DFT results

crystal & space group & system & theory & V/N [Å3/atom] & experiment \\
\hline
zirconium nitride & P6$_3$/mmc, #194 & under biaxial strain of -3% in the (0001) plane & r2SCAN meta-GGA & 11.5 & unstrained ZrN (Fm-3m): volume = 11.99 Å³/atom (diffraction) \\